Within r2SCAN+rVV10, monoclinic Y3O3ICl2 (C2/m) is found to have a volume of 21.2 Å³ per atom.

Within r2SCAN+rVV10, cubic perovskite rubidium germanium iodide is found to have a volume of 40.0 Å³ per atom. As measured, it has a volume of 43.07 Å³/atom (diffraction).

Within HSE06, tetragonal Cs3P7 (P4_1) is found to have a volume of 35.6 Å³ per atom.

orthorhombic Co2RbTeO6 (Ama2) was studied in r2SCAN+rVV10, where its volume equals 15.2 Å³ per atom.

Within r2SCAN, cubic V4Cu3LaO12 (Im-3) is found to have a volume of 9.9 Å³ per atom.

Within HSE06, rhombohedral FeCuF6 (R-3) is found to have a volume of 12.6 Å³ per atom.

Within r2SCAN, monoclinic ThBa2Sb4 (C2/m) is found to have a volume of 39.2 Å³ per atom.

Within r2SCAN, hexagonal AuLuSi (P-6m2) is found to have a volume of 19.0 Å³ per atom. In experiments on AuLuSi (P-6m2), the volume is 18.79 Å³/atom (diffraction).

Within r2SCAN, tetragonal CuBr (copper(I) bromide) (P4/nmm) is found to have a volume of 22.8 Å³ per atom. Measurements on CuBr (F-43m) find a volume of 23.09 Å³/atom (diffraction).

orthorhombic CuLi5O3 (Cccm) was studied in r2SCAN, where its volume equals 8.8 Å³ per atom.

Within PBE, rhombohedral KBrO3 (potassium bromate) (R3m) is found to have a volume of 18.8 Å³ per atom. In experiments on KBrO3 (R3m), the volume is 16.95 Å³/atom (diffraction).

zircon-type yttrium orthovanadate was studied in r2SCAN, where its volume equals 13.3 Å³ per atom. In the lab, it shows a volume of 13.28 Å³/atom (diffraction).

Within PBE, tetragonal MoTiHf (P4_122) is found to have a volume of 18.4 Å³ per atom.

Within r2SCAN, LiCoSbO4 (C2/m) is found to have a volume of 10.5 Å³ per atom.

Within r2SCAN+U+rVV10, orthorhombic Fe4O5Cl2 (Immm) is found to have a volume of 15.2 Å³ per atom.

Na2BaGe4 (I-42m) was studied in r2SCAN, where its volume equals 28.1 Å³ per atom.

tetragonal GaZnMn (P4/nmm) was studied in r2SCAN, where its volume equals 15.5 Å³ per atom.

orthorhombic CoSiN2 (Pna2_1) was studied in r2SCAN, where its volume equals 10.2 Å³ per atom.

monoclinic FeOF (iron oxyfluoride) (P2_1/c) was studied in r2SCAN+U, where its volume equals 11.0 Å³ per atom.

(CH6N3)(BF4) (R3m) was studied in r2SCAN+rVV10, where its volume equals 8.6 Å³ per atom. Experiment gives (CH6N3)(BF4) (R3m) a volume of 9.73 Å³/atom (diffraction).

Within PBE0, NaLiGeF6 (P312) is found to have a volume of 12.2 Å³ per atom.

cubic CuLi3SiSe4 (P-43m) was studied in HSE06, where its volume equals 19.9 Å³ per atom.

MnNi2 (Fd-3m) was studied in PBE, where its volume equals 12.1 Å³ per atom.

monoclinic ordered Zr0.5Ti0.5O2 (P2/c) was studied in r2SCAN, where its volume equals 10.6 Å³ per atom.